When NbSiC2 (space group P3m1) (-2% uniaxial strain along [11-20]) is calculated with PBEsol, the volume per atom is 12 A^3/atom.
When tetragonal TiZrPb₂O₆ (space group P4mm, #99) is calculated with PBE, the volume per atom is 14 A^3/atom.
We ran MACE-MPA-0 (machine-learned potential) on SnHf5N8 (space group R-3m) (-3% biaxial strain in the (0001) plane) and found that its volume per atom is 13 A^3/atom.
When hexagonal InAu₄Ag (space group P6̄m2, #187) is calculated with BLYP, the volume per atom is 20 A^3/atom.
When monoclinic NiTi₇Si₈ (space group Pm, #6) is calculated with PBEsol, the volume per atom is 14 A^3/atom.
When Zn2SSe (space group P3m1) (-1.5% biaxial strain in the (0001) plane) is calculated with PET-OMat-S (machine-learned potential), the volume per atom is 21 A^3/atom.
When Ru2Sr3O7 (I4/mmm) is measured, the volume is 12.96 Å³/atom (diffraction). We ran MACE-MPA-0 (machine-learned potential) on tetragonal Ru₂Sr₃O₇ (space group I4/mmm, #139) and found that its volume per atom is 14 A^3/atom.
When orthorhombic VTi₂HfS₈ (space group Pmmm, #47) (biaxially strained by -2% in the (100) plane) is calculated with PBE, the volume per atom is 20 A^3/atom.
We ran PET-MAD-S 1.6 (machine-learned potential) on cubic Ru₂W (space group Fd3̄m, #227) and found that its volume per atom is 15 A^3/atom.
When tetragonal ordered AlSb₀.₅As₀.₅ (space group P4̄m2, #115) is calculated with LDA, the volume per atom is 25 A^3/atom.
When trigonal Al₂GaAs₃ (space group P3m1, #156) (biaxially strained by +1% in the (112̄0) plane) is calculated with GFN1-xTB (tight binding), the volume per atom is 23 A^3/atom.
In experiments on PtCs2Cl6 (Fm-3m), the volume is 29.35 Å³/atom (diffraction). When vacancy-ordered double perovskite PtCs₂Cl₆ is calculated with PBE, the volume per atom is 33 A^3/atom.